Computed values

Sn3(PO4)F3 (space group #146); r²SCAN; theoretical band gap 4.28 eV; vs experiment: optical gap 4.31 eV (at room temperature, by diffuse reflectance, on a powder)
LuTeI (space group #156); r²SCAN+rVV10; nearest neighbours (Lu–Te) 2.92 Å; nearest neighbours (Lu–I) 3.12 Å
C12H14N2O2S4 (space group P21/c); r²SCAN+rVV10; nearest neighbours (C–H) 1.09 Å; nearest neighbours (C–O) 1.22 Å; nearest neighbours (C–C) 1.35 Å; nearest neighbours (C–N) 1.36 Å; nearest neighbours (C–S) 1.64 Å
Sc2HfGa2 (space group #127); r²SCAN; magnetisation 0.17 T; spin polarisation at Fermi level -4 %